As measured, BiOF (P4/nmm) has a band gap of 3.64 eV (optical gap). zavaritskite (BiOF) in P4/nmm was studied in HSE06, where its calculated band gap Eg equals 3.8 eV.
C12H15Cl2NO2S in Cc, No. 9 was studied in HSE06, where its calculated band gap Eg equals 4.8 eV.
Within HSE06, CaMoON2 in P1, No. 1 is found to have a calculated band gap Eg of 1.9 eV.
C10H10Br2N6O2Zn in P21/m, No. 11 was studied in HSE06, where its calculated band gap Eg equals 3.3 eV.